First-principles data

Task: estimate the DFT (r2SCAN) result for ordered Ba0.2Sr0.4Ca0.4 (P4/mbm).
Answer: V/N 54.4 Å³ per atom

Q: What does DFT (r2SCAN) give for AmPtBa2O6 (C2/m)?
A: The V/N is 14.8 Å³ per atom.

Q: What does DFT (r2SCAN) give for Cu6Sr2Ge2P3 (I4/mmm)?
A: The V/N is 16.5 Å³ per atom.

Task: estimate the DFT (r2SCAN) result for PdPt3 (I4/mmm).
Answer: V/N 15.2 Å³ per atom

Q: What does r²SCAN+rVV10 give for Ag2K3Br7 (I4/mmm)?
A: The V/N is 31.1 Å³ per atom.

Q: What does DFT (r2SCAN) give for Ca5Cu2 (C2/c)?
A: The V/N is 31.2 Å³ per atom.

Q: What does DFT (r2SCAN) give for Lu3PSe2 (P-3m1)?
A: The V/N is 21.8 Å³ per atom.

Task: estimate the r²SCAN+rVV10 result for BaAuScTe2Se (Cmcm).
Answer: V/N 28.1 Å³ per atom

Q: What does DFT (r2SCAN) give for CuCo2Sc2 (P4/mbm)?
A: The V/N is 15.4 Å³ per atom.

Task: estimate the DFT (r2SCAN) result for Y4CAsS2 (I4/mmm).
Answer: V/N 21.0 Å³ per atom

Q: What does DFT (r2SCAN) give for Sn8AuCa4 (Pmm2)?
A: The V/N is 27.6 Å³ per atom.

Task: estimate the r²SCAN+rVV10 result for C14H8Fe2N2O8Se2 (P2_1).
Answer: V/N 12.2 Å³ per atom

Task: estimate the DFT (r2SCAN) result for PtPdNi2Fe (P2_1/m).
Answer: V/N 12.9 Å³ per atom

Task: estimate the r²SCAN+rVV10 result for GdCsTe2 (P6_3/mmc).
Answer: V/N 39.4 Å³ per atom

Q: What does DFT (r2SCAN) give for Ti5Ga2As (Amm2)?
A: The V/N is 16.1 Å³ per atom.

Task: estimate the r²SCAN+rVV10 result for Ba2AsS3Br (Pnma).
Answer: V/N 28.5 Å³ per atom

Q: What does DFT (r2SCAN) give for Zn4PtNiLa2 (Amm2)?
A: The V/N is 19.4 Å³ per atom.

Q: What does DFT (r2SCAN) give for NbHf2B2 (P4/mbm)?
A: The V/N is 13.9 Å³ per atom.

Task: estimate the DFT (r2SCAN) result for ZnY2Se (Cmcm).
Answer: V/N 23.8 Å³ per atom

Task: estimate the DFT (r2SCAN) result for Ag2YBa (P4/mmm).
Answer: V/N 28.3 Å³ per atom

Q: What does DFT (r2SCAN) give for ZnCuRhHf (I-4m2)?
A: The V/N is 14.8 Å³ per atom.

Q: What does r²SCAN+rVV10 give for Sr4GeP4 (P4_2/nmc)?
A: The V/N is 27.0 Å³ per atom.

Q: What does DFT (r2SCAN) give for PbOHAt (Pnma)?
A: The V/N is 23.3 Å³ per atom.

Task: estimate the r²SCAN+rVV10 result for Rb6OSe2 (P-3m1).
Answer: V/N 32.0 Å³ per atom

Task: estimate the DFT (r2SCAN) result for AlIrCrTi (F-43m).
Answer: V/N 14.1 Å³ per atom

Task: estimate the DFT (r2SCAN) result for Sr2PtGa3 (P-6m2).
Answer: V/N 25.1 Å³ per atom

Task: estimate the DFT (r2SCAN) result for SnCuIrZr (F-43m).
Answer: V/N 16.9 Å³ per atom

Q: What does r²SCAN+rVV10 give for NbTcS4 (Pm)?
A: The V/N is 18.3 Å³ per atom.

Q: What does r²SCAN+U give for SnCr2PoO8 (Cmmm)?
A: The V/N is 11.4 Å³ per atom.

Q: What does DFT (r2SCAN) give for PaCrS4 (C2/c)?
A: The V/N is 23.1 Å³ per atom.

Q: What does DFT (r2SCAN) give for FeMnSi4 (P4/mmm)?
A: The V/N is 12.5 Å³ per atom.

Task: estimate the r²SCAN+U result for brownmillerite Co2Ca2O5 (Pbcm).
Answer: V/N 11.9 Å³ per atom
As measured, it has a volume of 12.01 Å³/atom (300 K, diffraction).